PBEsol gives tungsten molybdenum silicide (W2MoSi6) in C222 ((001) plane strained biaxially by +1%) a longest W–X distance (X = first-shell neighbor) of 2.688 angstrom and a lattice strain Δd/d0 of the (001) planes of -0.627 %.
rigid-ion Morse (force field) predicts that Ba3ZrTi2O9 in Amm2 (+1% biaxial strain in the (100) plane) (remark: doubtful) has a V/N of 13.7 Å³/atom.
PBEsol predicts that CsGeI2Br in Pmmm (-1% biaxial strain in the (001) plane) has a lowest optical-branch frequency at the BZ center (negative for an imaginary mode) of -30.21 cm^-1.
PBE+D3(BJ) predicts that ordered W0.25Mo0.75S1.5Se0.5 in Cm ((100) plane strained biaxially by +4.5%) has an energy relative to the unstrained structure of 54.86 meV atom⁻¹ and an average in-plane stress (tensile positive) of 10.31 GPa.
MACE-MPA-0 (machine-learned potential) gives calcium magnesium osmium oxide (Ca2MgOsO6) in Fm-3m a bulk modulus of 132 GPa.
PBEsol predicts that Mg4PbP2As2 in P4/mmm has a formation energy from the elements of -0.21 eV per atom.
PBE0 predicts that SnGe2O6 in C222 has a calculated energy gap of 5.14 eV.
PBE gives strontium ruthenium tin oxide (Sr2RuSnO6) in I4/m ((100) plane strained biaxially by +0.5%) (remark: not the ground state) a DOS near EF (about ±0.2 eV) of 0.430 states/eV per atom, a spin polarization near EF of -99.57 %, a highest spin moment of any atom of 1.414 μ_B, an energy relative to the unstrained structure of 0.483 meV atom⁻¹ and an average in-plane stress (tensile positive) of 1.248 GPa.
PBE gives FeMoPPb in Pm a calculated density of 9.716 g/cm³, a mean nearest-neighbour distance of 2.416 angstrom, a length of lattice vector a of 6.370 angstrom, a unit-cell edge length b of 3.204 angstrom, a c-axis lattice parameter of 6.532 angstrom and a β (conventional cell) of 90.33 deg.
PBE predicts that ordered ZnS0.75Se0.25 in P3m1 has a length of lattice vector a of 3.901 angstrom, a c-axis lattice parameter of 12.78 angstrom, a calculated density of 4.307 g/cm³ and a mean nearest-neighbour distance of 2.371 angstrom.
LDA gives wurtzite AlSb ((10-10) plane strained biaxially by -2.25%) an energy relative to the unstrained structure of 10.87 meV atom⁻¹ and an average in-plane stress (tensile positive) of -2.781 GPa.
PBE gives a nanosheet of tin cadmium oxide (Sn3CdO4) (at the lattice parameters of Sn3ZnO4) (remark: doubtful) an E_vac − E_CBM of 3.83 eV.
PBEsol predicts that Cr3B4 in Immm (+3% biaxial strain in the (100) plane) has a calculated energy gap of 0.00 eV. Measurements on unstrained Cr3B4 (Immm) find a band gap of 0 eV (metallic, no gap).
PBE+D3(BJ) gives hcp Zn a V/N of 14.6 Å³/atom. Experimentally, it has a volume of 15.21 Å³/atom (diffraction).
LDA predicts that MnCo2 intermetallic in P-3m1 (5 GPa) (remark: without LO-TO splitting) has a highest Γ-point phonon frequency of 334 cm^-1.
MS2 gives gallium aluminum oxide (GaAlO3) in Pm-3m a DOS near EF (about ±0.2 eV) of 0.395 states/eV per atom.
r2SCAN predicts that a sheet of Sn2S3Se (remark: doubtful) has an E_vac − E_CBM of 5.54 eV.
PBEsol gives potassium lithium niobium oxide (KLi4NbO5) in P-1 ((001) plane strained biaxially by +3%) an energy relative to the unstrained structure of 10.38 meV atom⁻¹ and an average in-plane stress (tensile positive) of 5.265 GPa.
PBE predicts that ordered ZnS0.8Se0.2 in Immm (remark: doubtful) has a DOS near EF (about ±0.2 eV) of 0.143 states/eV per atom.
PBEsol gives NiAs-type PtBi a V/N of 22.6 Å³/atom. When PtBi (P63/mmc) is measured, the volume is 22.13 Å³/atom (diffraction).
PBEsol predicts that MgZnO2 in Cm (remark: doubtful) has a mh* (harmonic average over directions) of 0.926 m_0.
GW (G0W0@PBEsol) gives ordered Cd0.25Zn0.75F2 in C2/m a calculated energy gap of 6.48 eV.
PBE+U gives strontium iron chromium oxide (Sr5FeCr4O14) in P-3m1 a formation energy from the elements of -2.56 eV per atom.
WC predicts that ordered Hg0.2Zn0.8S0.6Se0.4 in Cm ((0001) plane strained biaxially by -1%) has an energy relative to the unstrained structure of 1.504 meV atom⁻¹ and an average in-plane stress (tensile positive) of -1.202 GPa.
PBE gives HgTeWO6 in P-42_1m a calculated min. direct gap of 2.523 eV.
PBE+D3(BJ) gives InGaS2 in R3m (remark: doubtful) a static k value of 9.6.
PBE predicts that Ta2Mo3Co3 intermetallic in Amm2 (2.5 GPa) has a V/N of 14.4 Å³/atom.
PET-OMat-S (machine-learned potential) gives ordered Zr0.5Ti0.5O2 in C2/m ((010) plane strained biaxially by +1.5%) (remark: without LO-TO splitting) a highest Γ-point phonon frequency of 807 cm^-1. Experimentally, unstrained Zr0.5Ti0.5O2 (zirconium titanate, Zr/Ti disordered, Pbcn) has a highest zone-centre phonon of 790 cm⁻¹ (powder, Raman spectroscopy).
LAK predicts that Mg2TiGeO6 in R3 has a mh* (harmonic average over directions) of 1.681 m_0.
PBE predicts that titanium vanadium oxide (Ti3VO8) in Immm ([010] axis strained uniaxially by +0.5%) has a net spin moment of 0.08 μ_B/atom.
GW (G0W0@LDA) predicts that sodium silver iodide (Na2AgI3) in P-3m1 has a calculated energy gap of 3.85 eV.
PBEsol predicts that B2 NiAl in Pm-3m has a Poisson's ratio (Voigt–Reuss–Hill average) of 0.305, a speed of sound (longitudinal, polycrystalline) of 6.792 km s⁻¹, an isotropic aggregate VS of 3.597 km s⁻¹ and an elastic Debye temperature θD of 526.2 K. In the lab, NiAl (Pm-3m) shows a Poisson's ratio of 0.318 (ultrasonic pulse-echo).